[r²SCAN+rVV10] C5H8F4N2O (C2/c, monoclinic): volume = 8 Å³ per atom [observed: volume 9.04 Å³/atom (93 K, diffraction)]
[r2SCAN] Co6Ag (C2/m, monoclinic): density of states within about 0.2 eV of the Fermi level = 0.732 states/eV per atom, spin polarisation near the Fermi level = -64.57 %, largest spin moment on one atom = 1.940 μB